## La₂Ni₂Ga (100) surface (space group Cmmm), film 9.8 angstroms in thickness
HSEsol+SOC results
D(E) averaged from about 0.2 eV below to about 0.2 eV above EF: 0.583 states/eV per atom

## Zr2ZnSi (space group Amm2), (010) surface, 5.7 Å film
vdW-DF3-opt2 results
calculated band gap: 0.0 eV

## Al₆N₄AsP (space group Cm)
r²SCAN results
mean nearest-neighbour (NN) distance of phosphorus for a coordination number of 4: 2.352 Å
mean nearest-neighbour (NN) distance of arsenic for a coordination number of 4: 2.419 Å

## Sc₃AuIn₂ (101) surface (space group P4/mmm), film 12.7 angstroms in thickness
HSE06 results
WF: 3.7 eV

## Ni₂AgIn (space group P3̄m1), Ge substituting for In (6-fold site), site fraction 1/9
r²SCAN results
D(E) averaged from about 0.4 eV below to about 0.4 eV above EF: 0.758 states/eV per atom

## Mn₆FeCo (space group P4/mmm), Cu substituting for Co, site fraction 1/4
PBEsol results
remark: doubtful
ΔE_sub: 0.6 eV

## Hf2Sn2S5Se3 (space group Pm), neutral Se vacancy (site 3 of 3), 24-atom cell
r²SCAN+D3(BJ) results
average displacement of first-nearest-neighbor atoms away from the defect site: 0.041 Å
maximum host-atom displacement: 0.077 Å

## Ba₃Y₄O₉ (space group R3)
DD-RSH-CAM results
calculated widest gap in the density of states around EF: 6.251 eV
calculated energy of the lowest unoccupied state relative to the highest occupied state: 6.251 eV
expt.: band gap 5.59 eV (powder, diffuse reflectance)

## SnGe₆Si (space group Pm), In substituting for Sn, site fraction 1/4
GFN1-xTB (tight binding) results
calculated energy of the lowest unoccupied state relative to the highest occupied state: 0.000 eV

## NiGa₂Al (space group Cmcm)
HSE06 results
calculated band gap: 0.0 eV

## CdTe (space group P42/mnm), (101) surface, 11.9 Å film
PET-MAD-S 1.6 (machine-learned potential) results
surface energy per unit area: 0.3 J m⁻²

## MgCd₂S₂Te (112̄0) surface (space group P3m1), film 4.2 angstroms in thickness
HISS+SOC results
calculated band gap: 3.6 eV

## YCuSb₂ (space group P4/nmm)
r²SCAN results
formation energy: -0.7 eV/atom

## CaGe₂P₂ (space group R3̄m), two-dimensional (2D) nanosheet, 1L
rVV10 results
cleavage energy: 0.7 J m⁻²

## Co₃Si (311) surface (space group Pm3̄m), film 10.4 angstroms in thickness
PBEsol results
D(E) averaged from about 0.2 eV below to about 0.2 eV above EF: 1.337 states/eV per atom
spin polarization near EF: -26.63 %
largest local spin magnetic moment μ_spin: 1.412 μ_B

## HgSbAs (112̄0) surface (space group P3m1), film 4.0 angstroms in thickness
r²SCAN results
surface energy per unit area: 0.2 J m⁻²

## Ti2PdSi2 (space group P4/mbm), neutral Pd vacancy, 30-atom cell, from the pure elements
OFR2 results
remark: doubtful: it includes the strain energy of another functional's geometry
formation energy E_f: 3.0 eV

## Sc₈SiAs₃Te₄ (space group R3̄m), neutral Si on the Te site (site 2 of 2), 32-atom supercell, referenced to the pure elements
PBEsol results
formation energy E_f: 1.5 eV

## Si (311) surface, 9.8 Å thick hydrogen-passivated film
r²SCAN results
CBM depth below vacuum: 3.6 eV

## Y₃PdNiCuAl₃ (space group P3), neutral Y on the Al site, simulation box of 27 atoms
r²SCAN+rVV10 results
D(E) averaged from about 0.4 eV below to about 0.4 eV above EF: 0.607 states/eV per atom

## YScFe₂CGe₂ (space group Cm)
PBEsol results
D(E) averaged from about 0.2 eV below to about 0.2 eV above EF: 0.556 states/eV per atom
G_Hill: 72.69 GPa
Hill-averaged Young's modulus: 184.9 GPa
Poisson's ratio (Hill): 0.272
isotropic aggregate VP: 5.993 km s⁻¹
speed of sound (shear waves, polycrystal): 3.355 km s⁻¹

## NbPt₃Ni₈ (space group P3m1), neutral vacant Ni site (site 1 of 4), 36-atom supercell, referenced to the pure elements
BEEF-vdW results
remark: doubtful: it includes the strain energy of another functional's geometry
formation energy E_f: 0.7 eV

## CaFe₆Ge₆ (space group P6/mmm), Ru substituting for Fe, site fraction 1/18
PBEsol results
remark: doubtful
D(E) averaged from about 0.4 eV below to about 0.4 eV above EF: 0.706 states/eV per atom
spin polarization near EF: -1.77 %
net μ_spin per cell: 0.877 μ_B
largest local spin magnetic moment μ_spin: 1.753 μ_B

## D03 Fe₃Ga, Mn substituting for Ga, site fraction 1/8
r²SCAN results
D(E) averaged from about 0.4 eV below to about 0.4 eV above EF: 0.660 states/eV per atom
spin polarization near EF: -46.98 %
net μ_spin per cell: 65.08 μ_B
largest local spin magnetic moment μ_spin: 3.107 μ_B

## Mg₄Zr₄PdAu₃In₄ (space group P4̄3m)
PBEsol results
calculated band gap: 0.0 eV

## MgPbSSe (112̄0) surface (space group P6̄m2), film 4.0 angstroms in thickness
HSE06 results
surface energy per unit area: 0.1 J m⁻²

## Ag₃TeSe₂SF (space group Cm)
HSE06 results
onset of the high-absorption region (α ≥ 10/μm): 2.492 eV
optical reflectance for 589 nm light: 20.96 %
n at 589 nm: 2.689
imaginary part of the refractive index at 589 nm: 0.017
n at 193 nm: 1.983
imaginary part of the refractive index at 193 nm: 1.110

## Hf₆Ta₂C₅N₃ (space group Pm), neutral vacant N site (site 2 of 3), simulation box of 32 atoms
r²SCAN results
average displacement of first-nearest-neighbor atoms away from the defect site: 0.013 Å
maximum host-atom displacement: 0.035 Å

## Zr₄FeGa (space group P4/mcc), neutral vacant Zr site, simulation box of 24 atoms
HSE06 results
D(E) averaged from about 0.4 eV below to about 0.4 eV above EF: 0.812 states/eV per atom

## HfTi₂SnS₈ (space group P3m1), neutral vacant S site (site 6 of 8), 36-atom supercell, referenced to the pure elements
LDA results
remark: doubtful: it includes the strain energy of another functional's geometry
formation energy E_f: 1.8 eV

## Na₂TlAs (010) surface (space group P2₁/m), film 6.8 angstroms in thickness
LDA results
valence band maximum below the vacuum level: 3.5 eV

## CaRhSn₂ (space group Cmcm)
r²SCAN+SOC results
D(E) averaged from about 0.2 eV below to about 0.2 eV above EF: 0.380 states/eV per atom